Co3Cu2Fe in #10 by PET-OMat-S (machine-learned potential) -> incompressibility 162 GPa
BrILa2Pt2 in #12 by PET-OMat-S+D3(BJ) (machine-learned potential) -> incompressibility 31 GPa
Ta2W5 in #166 by GGA-PBEsol -> incompressibility 290 GPa
HfMg2Pd4ScSr2 in #21 by PET-OMat-S (machine-learned potential) -> incompressibility 61 GPa
Mg2CdHg2Te5 in R3m by GGA-PBEsol -> incompressibility 39 GPa
AlBe4Ir in #216 by GGA-PBEsol -> incompressibility 190 GPa
AuZnGa in P-62m by GGA-PBEsol -> incompressibility 95 GPa
Ba2CaSb2Sc in #115 by optB88-vdW -> incompressibility 27 GPa
AsMoP in #12 by r²SCAN -> incompressibility 161 GPa
CsCl-type FeSi by LDA -> incompressibility 274 GPa [measured: bulk modulus 225 GPa (powder, experimental equation of state to 67 GPa)]
WMoRu2 in P4/mmm by r²SCAN -> incompressibility 311 GPa
AuKTe in #194 by GGA-PBEsol -> incompressibility 32 GPa
Ba2GeRh2Si5 in #38 by MACE-MPA-0 (machine-learned potential) -> incompressibility 89 GPa
GeMgS3 in #148 by GGA-PBEsol -> incompressibility 77 GPa
ordered YAs0.75Sb0.25 in #65 by HSE -> incompressibility 76 GPa
Fe9SiSn2 in #71 by GGA-PBEsol -> incompressibility 169 GPa